We ran PET-OMat-S (machine-learned potential) on ZrMo₃B₄ [#25] and found that its bulk modulus B is 250 GPa.
We ran LAK on L12 PdCu3 [Pm-3m] and found that its electronic density of states near the Fermi level (within about 0.2 eV) is 0.355 states/eV per atom and its average Fermi velocity is 7.537 10⁵ m/s.
We ran PET-OMat-S (machine-learned potential) on ordered In₀.₂₅Ga₀.₇₅P₀.₇₅Sb₀.₂₅ [#156] and found that its shear modulus (VRH average) is 32.91 GPa, its Young's modulus E in the Hill approximation is 83.12 GPa, its single-crystal elastic constant C11 is 103.9 GPa, its single-crystal elastic constant C12 is 39.23 GPa, its single-crystal elastic constant C13 is 26.70 GPa and its single-crystal elastic constant C33 is 133.6 GPa.
When ordered Sn₀.₂₅Ge₀.₂₅Si₀.₅O₂ [#65] is calculated with PBEsol, the directionally averaged hole effective mass (harmonic mean) is 1.321 m_e, the shear modulus (VRH average) is 145.2 GPa, the Young's modulus E in the Hill approximation is 364.9 GPa, the ν (Hill average) is 0.257 and the aggregate compressional wave velocity V_P is 8.901 km/s.
When PtNi5 [P-6m2] (on the lattice of CoNi5) is calculated with r2SCAN, the calculated E_g is 0.0 eV.
We ran evGW0@r2SCAN on Ba₂Ta₂O₇ [#74] (sheared by +3.6% between the [001] and [010] axes) and found that its calculated min. direct gap is 5.066 eV.
When ordered LiMg₀.₅Zn₀.₅As [#115] is calculated with HSE06, the volume per atom is 18 Å3/atom.
We ran r2SCAN on Cd₄SnTe₅ [#44] and found that its directionally averaged hole effective mass (harmonic mean) is 2.643 m_e.
We ran r2SCAN on Nb₂ReZn [#123] and found that its volume per atom is 16 Å3/atom.
We ran optB86b-vdW on MgHg₂S₃ [#36] and found that its directionally averaged hole effective mass (harmonic mean) is 0.309 m_e.
When ordered SnS₁.₅Te₀.₅ [#164] is calculated with r2SCAN+rVV10+SOC, the volume per atom is 26 Å3/atom.
We ran PBEsol on Ta₄Nb₄MnFe [#65] (under uniaxial strain of +1.6% in the [010] direction) and found that its electronic density of states near the Fermi level (within about 0.2 eV) is 0.761 states/eV per atom and its uniaxial normal stress (compression negative) is 4.045 GPa.
When K₃RbCdAs₂ [#160] is calculated with r2SCAN (remark: without LO-TO splitting), the highest optical phonon frequency at Γ is 256 cm-1.
When LuAgZn2 [Fm-3m] is calculated with PBEsol (remark: without LO-TO splitting), the highest optical phonon frequency at Γ is 179 cm-1.
We ran rVV10 on TlHgFCl2 [P21/m] and found that its calculated E_g is 2.0 eV.
When TiV3C2 [P3m1] is calculated with HSE06 (remark: without LO-TO splitting), the highest optical phonon frequency at Γ is 681 cm-1.
We ran HSE06 on Lu₂PtAg [#123] (remark: doubtful: it includes the strain energy of another functional's geometry) and found that its heat of formation is -0.9 eV per atom.
When LiYPtSn [#216] is calculated with r2SCAN, the lattice parameter a is 6.704 Å, the volumetric mass density is 9.030 g/cm³ and the nearest-neighbor distance averaged over all atoms is 2.903 Å.
When Hf₃NbPd₈ [#12] (cell parameters taken from NbV₃Pd₈) is calculated with LDA, the calculated E_g is 0.0 eV.
When Pb₆ZnTe₇ [#139] is calculated with PBEsol, the heat of formation is -0.3 eV per atom.
We ran HSE06 on AgAlS2 [P3m1] and found that its volume per atom is 18 Å3/atom. Experimentally, it has a volume of 18.14 Å³/atom (diffraction).
When ordered Mg₀.₂₅Hg₀.₂₅Zn₀.₅Se [#156] is calculated with AM05, the m_e* is 0.07 m_e.
When Tl₂NaIrF₆ [#225] is calculated with r2SCAN (remark: doubtful), the directionally averaged hole effective mass (harmonic mean) is 7.111 m_e.
When Rb₂AuCuSe₂ [#12] is calculated with LDA (remark: doubtful: it includes the strain energy of another functional's geometry), the heat of formation is -0.7 eV per atom.